Ti4CuAl3 [P3m1] was studied in r2SCAN+SOC, where its heat of formation equals -0.1 eV per atom.
Ba2AgAs [R3m, no. 160] was studied in WC, where its cell volume per atom equals 38 Å³ per atom.
SrAgGe3 [I4mm, no. 107] was studied in HSE (remark: doubtful: it includes the strain energy of another functional's geometry), where its heat of formation equals -0.3 eV per atom.
NaBeAs [P63/mmc, no. 194] was studied in PET-OMat-S+D3(BJ) (machine-learned potential), where its cell volume per atom equals 18 Å³ per atom. Experimentally, it has a volume of 18.85 Å³/atom (diffraction).
TaCu3 [Pm-3m, no. 221] (on the lattice of VCu3) was studied in r²SCAN, where its mean density of states in a window of roughly ±0.2 eV centred on EF equals 1.333 states/eV per atom and its mean magnitude of the group velocity on the Fermi surface equals 2.579 10⁵ m/s.
Within optB88-vdW, CsAg2RhF6 [R-3, no. 148] (-0.8% uniaxial strain along [11-20]) is found to have a computed energy gap of 1.6 eV.
Mg3Ca [Fm-3m] was studied in rSCAN, where its mean density of states in a window of roughly ±0.2 eV centred on EF equals 0.536 states/eV per atom and its mean magnitude of the group velocity on the Fermi surface equals 6.753 10⁵ m/s.
tetragonal barium tungsten oxide was studied in DD-r2SCANH, where its computed Eg (direct) equals 7.970 eV.
Zr2Al [I4/mcm, no. 140] (+1.5% uniaxial strain along [100]) was studied in MACE-MPA-0 (machine-learned potential) (remark: without LO-TO splitting), where its highest-frequency Γ mode without LO–TO splitting equals 238 cm-1.
Within HSE, LaCoZn [P-6m2, no. 187] (on the lattice of LaIrZn) is found to have a computed energy gap of 0.0 eV.
Within r²SCAN, cubic perovskite caesium magnesium chloride is found to have a static dielectric constant κ of 8.
YInCO [R-3m, no. 166] was studied in MACE-MPA-0 (machine-learned potential), where its heat of formation equals -1.1 eV per atom.
WRu3N4 [Cmm2] was studied in GGA-PBEsol (remark: without LO-TO splitting), where its highest-frequency Γ mode without LO–TO splitting equals 695 cm-1.
Ba6GeO8 [Fm-3m, no. 225] was studied in GGA-PBEsol, where its computed Eg (direct) equals 0.888 eV.
K2CoF2Br2 [C2/m, no. 12] was studied in MACE-MPA-0 (machine-learned potential), where its cell volume per atom equals 25 Å³ per atom.
Within GGA-PBEsol, Y2InGaN4 [Amm2, no. 38] is found to have a mh* (harmonic average over directions) of 1.649 mₑ, a polycrystalline shear modulus in the Voigt-Reuss-Hill approximation of 33.92 GPa, a VRH Young's modulus of 93.52 GPa, a max. Γ phonon freq. (computed cell) of 588.1 cm-1, a νH of 0.378 and a longitudinal wave speed cL in a polycrystal of 5.570 km s⁻¹.
Within N12, LaIrIn3 [I4mm, no. 107] is found to have a mean density of states in a window of roughly ±0.2 eV centred on EF of 0.596 states/eV per atom.
Zr2S3Te [P3m1, no. 156] was studied in HSE12s, where its mean density of states in a window of roughly ±0.2 eV centred on EF equals 0.162 states/eV per atom.
Within rVV10, MgSn3O4 [Amm2, no. 38] is found to have a bulk modulus B of 34 GPa.
Within r2SCAN-L, SrOs2O6 [P-31m, no. 162] (+1.5% biaxial strain in the (0001) plane) is found to have a cell volume per atom of 14 Å³ per atom.
TaMo2SiC4 [P3m1, no. 156] was studied in optB86b-vdW, where its mean density of states in a window of roughly ±0.2 eV centred on EF equals 0.127 states/eV per atom.
LaScPt2 [Amm2] (on the lattice of LaYPt2) was studied in r2SCAN+SOC, where its mean density of states in a window of roughly ±0.2 eV centred on EF equals 0.689 states/eV per atom and its mean magnitude of the group velocity on the Fermi surface equals 3.776 10⁵ m/s.
B19 MoRh [Pmma, no. 51] (+2.4% uniaxial strain along [010]) was studied in WC, where its mean density of states in a window of roughly ±0.2 eV centred on EF equals 0.789 states/eV per atom, its mean magnitude of the group velocity on the Fermi surface equals 4.981 10⁵ m/s and its σ_uniaxial (tensile > 0) equals 10.23 GPa.
Within r²SCAN, Ti2Ga [Immm, no. 71] is found to have a cell volume per atom of 16 Å³ per atom. As measured, Ti2Ga (P63/mmc) has a volume of 16.15 Å³/atom (diffraction).
Mo2AuC [R3m, no. 160] was studied in GGA-PBEsol, where its electron-phonon resistivity at 300 K equals 42 micro-ohm cm.
MgCd4Te5 [R3m] was studied in HSE, where its a-axis lattice constant equals 4.629 Å, its lattice parameter c equals 56.62 Å, its mass per unit volume equals 5.272 g/cm³, its average distance from each atom to its closest neighbor equals 2.828 Å, its shortest bond length from Te to its first coordination sphere equals 2.800 Å and its longest center-to-vertex distance in the Te coordination polyhedron equals 2.845 Å.
Within PET-MAD-S 1.6 (machine-learned potential), tantalum monophosphide (TaP) [I41md, no. 109] (-3.6% uniaxial strain along [001], other dimensions held) (remark: without LO-TO splitting) is found to have a highest-frequency Γ mode without LO–TO splitting of 414 cm-1. As measured, unstrained TaP (I41md) has a highest zone-centre phonon of 411 cm⁻¹ (single crystal, Raman at room temperature).
LaAgZnSb2 [P3m1, no. 156] was studied in PET-MAD-S 1.6 (machine-learned potential), where its heat of formation equals -0.6 eV per atom.
Within GGA-PBEsol, ZnAlGaSe4 [I-4, no. 82] is found to have a static dielectric constant κ of 10.
Within r²SCAN, Al4P2AsSb [R3m, no. 160] (+3% biaxial strain in the (0001) plane) is found to have an E(ε) − E(0) of 20.40 meV/atom and a mean in-plane stress σ∥ (positive = tensile) of 4.508 GPa.
Within LAK, zinc-blende gallium(III) antimonide [F-43m, no. 216] (+2.4% biaxial strain in the (111) plane, other dimensions held) is found to have an E(ε) − E(0) of 12.75 meV/atom and a mean in-plane stress σ∥ (positive = tensile) of 2.556 GPa.
Within rMS-RPBEl, YRu2GeSi [I4mm, no. 107] (+1% biaxial strain in the (001) plane) is found to have an E(ε) − E(0) of 3.137 meV/atom and a mean in-plane stress σ∥ (positive = tensile) of 2.977 GPa.